According to PBE+U, perovskite RbMnF3 (Pm-3m) has an elastic Debye temperature of 374.2 K. Experiment gives it a Debye temperature of 376.6 K (perovskite (cubic), 295 K, from elastic constants, from room-temperature elastic constants, Hill average).
At the revTPSS level, ordered PbS0.5Se0.5 (#129) (remark: doubtful: it includes the strain energy of another functional's geometry) shows an energy of formation of -0.56 eV per atom.
According to PBE, Cr2WMoN4 (#156) (P3m1 site ordering, fraction of unlike pairs = 4%) has a density of states within about 0.4 eV of the Fermi level of 0.588 states/eV per atom and an energy relative to the P3m1 order with 9% unlike pairs of 3.254 meV/atom.
According to PET-OMat-S (machine-learned potential), Y3ReB7 (#63) (-1.6% biaxial strain parallel to (001)) has a volume of 11.6 Å³ per atom. Experimentally, unstrained Y3ReB7 (Cmcm) has a volume of 11.98 Å³/atom (diffraction).
At the PBE level, ordered Zn0.5Cd0.5O (#123) (remark: doubtful: it includes the strain energy of another functional's geometry) shows an energy of formation of -1.03 eV per atom.
According to MACE-MPA-0+D3(BJ) (machine-learned potential), wurtzite magnesium monoxide (#186) (-2.4% strain along the [1-100] axis, no transverse cell relaxation) has a lowest optical phonon at the zone centre (negative if imaginary) of 170.9 cm⁻¹.
According to PBE, stannite copper iron tin sulphide has a density of states within about 0.2 eV of the Fermi level of 0.330 states/eV per atom, a spin polarisation near the Fermi level of -62.41 % and a largest spin moment on one atom of 3.042 μB.
At the r²SCAN+rVV10 level, hafnium(IV) telluride (#164) (remark: without LO-TO splitting) shows a top optical phonon of 181 cm⁻¹.
According to PBEsol, anatase-type tin(IV) oxide (-4.5% biaxial strain parallel to (100)) (remark: doubtful) has a hole mass (harmonic mean over directions) of 2.290 m_e.
At the LDA level, YIn2AlN4 (P2/m) shows a mean distance from the In site to its 6 nearest neighbours of 2.318 Å.
According to Tersoff (force field), 4H-carborundum (initial space group P63mc, form 1) has an energy relative to the R3m structure of 0.00 meV/atom.
According to PBE0, Li6PBi (#187) (+0.75% biaxial strain parallel to (0001)) has a calculated band gap of 1.38 eV.